First-principles data

MoS<sub>4</sub>W in Pmma, No. 51, external pressure of 1 GPa
functional: r2SCAN+rVV10
calculated band gap E<sub>g</sub>: 0.91 eV
observed: MoS4W (alloy, P63/mmc) at ambient pressure: band gap = 1.4 eV (photoluminescence at ambient conditions)

Mo<sub>2</sub>N<sub>4</sub>NbTi in Cm, No. 8, external pressure of 1.5 GPa
functional: MACE-MPA-0 (machine-learned potential)
cell volume per atom: 10.4 Å3/atom

Cr<sub>2</sub>Sc<sub>3</sub>Si<sub>3</sub> in Cmcm, No. 63
functional: PBE
ΔH<sub>f</sub>: -0.55 eV atom⁻¹

CaCd<sub>2</sub>S<sub>3</sub> in Cmmm, No. 65
functional: WC
cell volume per atom: 23.7 Å3/atom

Ag2FBr in Amm2, at 4 GPa
functional: AM05
density of states within about 0.2 eV of the Fermi energy: 0.030 states/eV per atom

AlBiGaP in Pmm2, No. 25
functional: r2SCAN+rVV10
bulk elastic modulus: 63 GPa

AlIn<sub>3</sub>O<sub>6</sub> in R3, No. 146
functional: rSCAN
remark: doubtful: it includes the strain energy of another functional's geometry
ΔH<sub>f</sub>: -2.15 eV atom⁻¹

AsCd in Pbca, No. 61, ε<sub>biax</sub> = -0.8% in the (001) plane
functional: PBEsol
remark: doubtful: the gap is so narrow that the bands may be crossed or inverted
calculated lowest direct bandgap: 0.415 eV

cuprous tetrachloroaluminate in P2/m, #10, uniaxially strained by +2.4% along [100]
functional: LDA
remark: doubtful: it includes the strain energy of another functional's geometry
strain energy: 2.062 meV per atom

alpha-AuF<sub>6</sub>O<sub>2</sub>
functional: r2SCAN+D3(BJ)
lattice parameter a: 4.721 Å
crystal density: 5.053 g/cc
mean nearest-neighbour distance: 1.751 Å
observed: a = 4.935, b = 4.98, c = 5.013 Å (single crystal, 151 K, single-crystal X-ray diffraction, on the paper's own axes)

CaO<sub>6</sub>PbSrTi in I-4, No. 82, ε<sub>biax</sub> = -2.25% in the (001) plane, all other strains zero
functional: PBE
calculated lowest direct bandgap: 1.949 eV

Nb<sub>3</sub>O<sub>8</sub>W in Cmmm, No. 65
functional: PBEsol
cell volume per atom: 11.5 Å3/atom

C<sub>6</sub>Hf<sub>5</sub>Nb in C2/m, No. 12, ε<sub>biax</sub> = -2% in the (001) plane
functional: MACE-MPA-0 (machine-learned potential)
strain energy: 19.66 meV per atom
average in-plane stress (σ<sub>xx</sub> + σ<sub>yy</sub>)/2 (tensile > 0): -13.04 GPa

bcc Nb
functional: PBE
bulk elastic modulus: 170 GPa
observed: bulk modulus = 171.8 GPa (bcc, single crystal)

Al<sub>2</sub>AsP in R3m, No. 160, +1.5% [0001] uniaxial strain
functional: PBEsol
avg. transverse strain ε<sub>T</sub>: -0.313 %

CaTiO3 in Pm-3m, on the lattice of SrTiO3
functional: PBEsol
bulk elastic modulus: 159 GPa
observed: unstrained CaTiO3 (perovskite, Pnma): bulk modulus = 177 GPa (adiabatic)

AlHf<sub>4</sub>N<sub>3</sub> in P6<sub>3</sub>/mmc, No. 194, ε<sub>biax</sub> = +0.5% in the (0001) plane
functional: PBE
density of states within about 0.4 eV of the Fermi energy: 0.242 states/eV per atom
strain energy: 0.715 meV per atom
average in-plane stress (σ<sub>xx</sub> + σ<sub>yy</sub>)/2 (tensile > 0): 1.839 GPa

Hf5ZrN6 in P-6m2, -3% biaxial strain in the (0001) plane, other dimensions held
functional: rev-vdW-DF2
density of states within about 0.4 eV of the Fermi energy: 0.265 states/eV per atom

CdHgSTe in R3m, No. 160, ε<sub>biax</sub> = -1.5% in the (0001) plane
functional: Stillinger-Weber (force field)
cell volume per atom: 28.6 Å3/atom

C<sub>2</sub>N<sub>4</sub>Nb<sub>3</sub>Ta<sub>3</sub> in Cm, No. 8
functional: rev-vdW-DF2
density of states within about 0.4 eV of the Fermi energy: 0.337 states/eV per atom

laffittite (AgAsHgS<sub>3</sub>)
functional: PBE
m<sub>e</sub>*: 0.54 m₀

CoNi<sub>3</sub>Si<sub>8</sub> in C2/m, No. 12, ε<sub>biax</sub> = +2% in the (100) plane
functional: PBEsol
maximum distance from Ni to its first-shell neighbors: 2.368 Å
out-of-plane strain normal to (100): -1.112 %

BrPRu in P-6m2, No. 187, external pressure of 1 GPa
functional: LDA
remark: doubtful
cell volume per atom: 17.6 Å3/atom

KAgTe in P4/nmm
functional: PET-MAD-S 1.6+D3(BJ) (machine-learned potential)
modulus of rigidity (Hill average): 13.08 GPa
Young's modulus E in the Hill approximation: 34.10 GPa
stiffness matrix element C11: 54.37 GPa
stiffness matrix element C12: 10.08 GPa
stiffness matrix element C13: 21.76 GPa
stiffness matrix element C33: 44.16 GPa